PBE0 gives O₂Si (space group Fddd) (under uniaxial strain of +1% in the [100] direction) a theoretical bandgap energy of 8.24 eV. Measurements on unstrained O2Si (amorphous, fused silica) find a band gap of 9.0 eV (298 K). HSE06 hybrid DFT predicts that ScAlN2 (space group P3m1) (+3.6% uniaxial strain along [11-20]) has a theoretical bandgap energy of 4.29 eV. GW (G0W0@PBE) gives ZrTeO4 (space group Cmmm) a theoretical bandgap energy of 1.81 eV. GGA-PBE gives Al₅BGa₂N₈ (space group P3m1) a theoretical bandgap energy of 2.92 eV. r2SCAN meta-GGA predicts that CoPdCu (space group P-3m1) has a theoretical bandgap energy of 0.00 eV. rev-vdW-DF2 gives Au₄Br₂ClN₃ (space group C2) (under uniaxial strain of -1.5% in the [100] direction) a theoretical bandgap energy of 0.00 eV. DFT-LDA predicts that Co3Au3InSn (space group Pmm2) has a theoretical bandgap energy of 0.00 eV. HSE06 hybrid DFT predicts that a two-dimensional structure of Se₂Sn has a theoretical bandgap energy of 1.50 eV. PBE0@PBE gives O₉TeW₂ (space group Cmmm) ([001]–[010] shear strain: +1.5%) a theoretical bandgap energy of 2.87 eV. HSE06@PBE predicts that trirutile MgO₆Ta₂ (+1.6% strain along the [001] axis, no transverse cell relaxation) has a theoretical bandgap energy of 4.73 eV. As measured, unstrained MgO6Ta2 (P42/mnm) has a band gap of 4.28 eV (absorption edge in optical transmission). GGA-PBEsol gives CFe₄OV₄ (space group Pmmm) (remark: doubtful) a theoretical bandgap energy of 0.00 eV. GGA-PBEsol predicts that CoFe₆Pd₅ (space group P4/mmm) has a theoretical bandgap energy of 0.00 eV.